Calculated properties

| Compound | Space group | Case | Functional | Remark | Result | experiment |
|---|---|---|---|---|---|---|
| zirconium trisulphide (ZrS3) | No. 11 | - | GFN1-xTB (tight binding) | doubtful: it relaxed to a cell whose proportions differ from the given one's by over 8% | arithmetic mean of the Voigt and Reuss shear moduli 23.21 GPa; Hill Young's modulus E_H 60.86 GPa; VRH Poisson's ratio 0.311 | - |
| Hf3Si3N8 | R3 | - | PET-MAD-S 1.6 (machine-learned potential) | - | arithmetic mean of the Voigt and Reuss shear moduli 80.81 GPa; Hill Young's modulus E_H 206.2 GPa; C11 239.0 GPa; C12 84.53 GPa; C13 94.79 GPa; C33 392.1 GPa | - |
| ordered TiSi0.5Ge0.5 | No. 47 | - | PET-MAD-S 1.6 (machine-learned potential) | - | arithmetic mean of the Voigt and Reuss shear moduli 32.91 GPa; Hill Young's modulus E_H 90.76 GPa | - |
| Ga3PAs2 | Imm2 | - | DFT (LDA) | - | arithmetic mean of the Voigt and Reuss shear moduli 49.08 GPa; Hill Young's modulus E_H 122.1 GPa; VRH Poisson's ratio 0.244; Vickers hardness (empirical model) 7.411 GPa; speed of sound (longitudinal, polycrystalline) 5.339 km s⁻¹ | - |
| Y2AlN3 | No. 164 | under an applied pressure of 10 GPa | DFT-r2SCAN | - | arithmetic mean of the Voigt and Reuss shear moduli 118.5 GPa; Hill Young's modulus E_H 302.8 GPa; C11 373.8 GPa; C12 167.9 GPa; C13 129.9 GPa | - |
| gallium(III) antimonide (GaSb) | - | - | DFT-PBEsol | - | arithmetic mean of the Voigt and Reuss shear moduli 30.51 GPa; Hill Young's modulus E_H 76.25 GPa; C11 79.95 GPa; C12 36.22 GPa; C44 38.14 GPa; VRH Poisson's ratio 0.250 | shear modulus = 34 GPa (polycrystal, 298 K), Young's modulus = 76 GPa (cubic, 298 K), C11 = 88.39 GPa (single crystal, 298 K), C12 = 41.2 GPa (single crystal, 298 K, adiabatic), C44 = 43.3 GPa (single crystal, 298 K, adiabatic), Poisson's ratio = 0.248 (isotropic average of measured elastic constants) |
| SrNbO2S | P4/mmm | - | MACE-MPA-0 (machine-learned potential) | - | arithmetic mean of the Voigt and Reuss shear moduli 52.00 GPa; Hill Young's modulus E_H 136.3 GPa; C11 280.3 GPa; C12 103.8 GPa; C13 47.10 GPa; C33 172.9 GPa | - |
| ordered Mg2Sn0.5Si0.5O4 | No. 216 | - | rigid-ion Morse (force field) | - | arithmetic mean of the Voigt and Reuss shear moduli 57.56 GPa; Hill Young's modulus E_H 153.0 GPa; C11 202.7 GPa; C12 122.7 GPa; C44 73.44 GPa; VRH Poisson's ratio 0.329 | - |
| ordered In0.5Ga0.5Sb | No. 156 | - | PET-OMat-S (machine-learned potential) | - | arithmetic mean of the Voigt and Reuss shear moduli 20.90 GPa; Hill Young's modulus E_H 53.17 GPa; C11 68.31 GPa; C12 27.70 GPa; C13 19.07 GPa; C33 81.36 GPa | - |
| Mo6PtAl | No. 200 | - | PET-OMat-S (machine-learned potential) | - | arithmetic mean of the Voigt and Reuss shear moduli 88.56 GPa; Hill Young's modulus E_H 233.9 GPa; C11 371.7 GPa; C12 140.3 GPa; C44 73.99 GPa | - |
| ordered In0.25Ga0.75Sb | No. 156 | - | DFT-PBEsol | doubtful | arithmetic mean of the Voigt and Reuss shear moduli 25.05 GPa; Hill Young's modulus E_H 64.04 GPa; C11 82.19 GPa; C12 35.66 GPa; C13 23.61 GPa; C33 103.3 GPa | - |
| fcc thorium | - | initial structure: I4/mmm | SevenNet-l3i5 (machine-learned potential) | - | arithmetic mean of the Voigt and Reuss shear moduli 20.68 GPa; Hill Young's modulus E_H 55.37 GPa; C11 82.12 GPa; C12 44.90 GPa; C44 22.18 GPa; energy relative to fcc 0.00 meV/atom | shear modulus = 28.3 GPa (fcc, 298 K), Young's modulus = 71 GPa (298 K), C11 = 77.87 GPa (α, fcc, single crystal, 240 K), C12 = 48.9 GPa (single crystal, 298 K, adiabatic), C44 = 47.8 GPa (single crystal, 298 K, adiabatic) |
| strontium dihydride (SrH2) | No. 62 | at the lattice parameters of BaH2 | MACE-MPA-0 (machine-learned potential) | - | arithmetic mean of the Voigt and Reuss shear moduli 8.46 GPa; Hill Young's modulus E_H 22.30 GPa; VRH Poisson's ratio 0.318; speed of sound (longitudinal, polycrystalline) 3.420 km s⁻¹; v_t (polycrystal) 1.768 km s⁻¹; Θ_D (elastic) 223.5 K | - |
| Hg2ZnS2Se | No. 156 | - | Stillinger-Weber (force field) | - | arithmetic mean of the Voigt and Reuss shear moduli 25.69 GPa; Hill Young's modulus E_H 68.62 GPa; C11 105.5 GPa; C12 52.97 GPa; C13 48.99 GPa; C33 113.7 GPa | - |
| Nb3Al5 | No. 47 | - | MACE-MPA-0 (machine-learned potential) | - | arithmetic mean of the Voigt and Reuss shear moduli 68.58 GPa; Hill Young's modulus E_H 179.3 GPa; VRH Poisson's ratio 0.307; speed of sound (longitudinal, polycrystalline) 6.862 km s⁻¹; v_t (polycrystal) 3.620 km s⁻¹; Θ_D (elastic) 474.2 K | - |
| Sr2AgO6I | No. 225 | - | DFT-PBE | doubtful | arithmetic mean of the Voigt and Reuss shear moduli 12.63 GPa; Hill Young's modulus E_H 36.23 GPa; C11 130.8 GPa; C12 73.31 GPa; C44 6.74 GPa; VRH Poisson's ratio 0.435 | - |